Crystal & Symmetry & Case & observed & Theory & Remark & Mean atomic volume [Å³ per atom] \\
\hline
CaSn3Se2S2 & P4/mmm & +1% (001) biaxial strain & - & PET-OMAD-S (machine-learned potential) & - & 25.3 \\
Sn2C3Si3 & R3m & - & - & PET-OMat-S (machine-learned potential) & - & 17.0 \\
BaIn2Al2 & Imm2 & +3.6% biaxial strain in the (001) plane & - & PET-OMat-S (machine-learned potential) & - & 28.2 \\
cobalt monogermanide & P63/mmc & - & - & DFT-PBEsol & - & 13.2 \\
α-tin(II) selenide & Pnma & - & SnSe (Fm-3m): volume 27.27 Å³/atom (diffraction) & DFT (LDA) & - & 25.7 \\
rhombohedral tetraaluminium tricarbide & - & [0001] axis strained uniaxially by -1% & unstrained Al4C3 (R-3m): volume 11.42 Å³/atom (diffraction) & DFT-PBE & - & 11.6 \\
HfZr2TiN4 & Pmm2 & - & - & DFT-r2SCAN & - & 11.3 \\
SnGe2 & P-3m1 & - & - & DFT (LDA) & - & 25.4 \\
beta-chromic phosphate & Cmcm & +3% (001) biaxial strain & unstrained CrPO4 (Imma): volume 11.74 Å³/atom (diffraction) & DFT-r2SCAN & not the ground state & 10.7 \\
Na5LiSe6 & P-62m & at 4.5 GPa & - & PET-MAD-S 1.6 (machine-learned potential) & - & 21.9 \\
TeSnO4 & Cmmm & - & - & DFT-PBEsol & - & 13.4 \\
InBi & Immm & -1% uniaxial strain along [100] & unstrained InBi (P4/nmm): volume 29.88 Å³/atom (diffraction) & MACE-MPA-0 (machine-learned potential) & - & 30.5 \\
Ti3ZrSi4 & Pmmm & -0.8% biaxial strain in the (010) plane & - & PET-OMat-S (machine-learned potential) & - & 15.5 \\
NaBiO2 & C2/c & - & volume 15.60 Å³/atom (diffraction) & DFT-r2SCAN & - & 15.5 \\
Ta2VN3 & P-6 & -0.75% (0001) biaxial strain & - & PET-OMat-S (machine-learned potential) & - & 10.7 \\
InB5As6 & Amm2 & at 3 GPa & - & rev-vdW-DF2 & - & 18.2 \\